DFT results

Q: What does LDA give for InGaN₂ in No. 156 (biaxial ε_∥ = +1.5%, (0001) plane)?
A: The calculated smallest direct gap is 0.444 eV.
Experimentally, In0.5Ga0.5N (alloy, wurtzite, P63mc) has a band gap of 1.75 eV (film, 295 K, optical absorption).

Q: What does r2SCAN+rVV10 give for CsCl-type TlI in Pm-3m?
A: The density is 7.448 g/cm^3, the mean nearest-neighbour (NN) spacing is 3.634 Å, the unit cell dimension a is 4.196 Å and the minimum pair distance r_min around Tl sites is 3.634 Å.
Experimentally, it has a density of 7.45 g/cm³ (red cubic) and a = 4.19 Å (cubic B2 (CsCl type)).

Task: estimate the Stillinger-Weber (force field) result for hexagonal cadmium monosulfide (uniaxial ε_[112̄0] = +3%, ε_⊥ = 0) (remark: without LO-TO splitting).
Answer: ω_max(Γ) 375 cm⁻¹
Experiment gives CdS (F-43m) a highest zone-centre phonon of 246 cm⁻¹ (film, 4.1 nm, 100 K, in situ resonant Raman).

Q: What does r2SCAN+rVV10 give for Hf2Zr3C5 in R-3m (on the lattice of Hf2Ta3C5)?
A: The near-Fermi-level density of states (DOS, window half-width ≈ 0.2 eV) is 0.125 states/eV per atom.

Task: estimate the PET-OMat-S (machine-learned potential) result for Zn₃SO₂ in No. 36 (biaxial ε_∥ = +1.5%, (001) plane).
Answer: elastic strain energy 3.713 meV atom⁻¹ and ⟨σ_∥⟩ (tension positive) 2.625 GPa

Task: estimate the r2SCAN+rVV10 result for AlBAs₂ in No. 187 (remark: doubtful: it includes the strain energy of another functional's geometry).
Answer: heat of formation 0.57 eV atom⁻¹

Q: What does GGA-PBEsol give for InSbSeTe₂ in No. 44?
A: The density is 6.668 g/cm^3, the mean nearest-neighbour (NN) spacing is 2.963 Å, the unit cell dimension a is 4.261 Å, the lattice parameter b is 6.055 Å, the lattice parameter c is 22.03 Å and the average distance from the In site to its 6 nearest neighbors is 3.026 Å.

Q: What does GGA-PBEsol give for HfGe2TiO8 in C2/m?
A: The softest optical mode frequency at q = 0 (negative if unstable) is 94.64 cm⁻¹, the mean high-frequency relative permittivity is 5.309 and the n_avg (long-wavelength limit, mean over directions) is 2.304.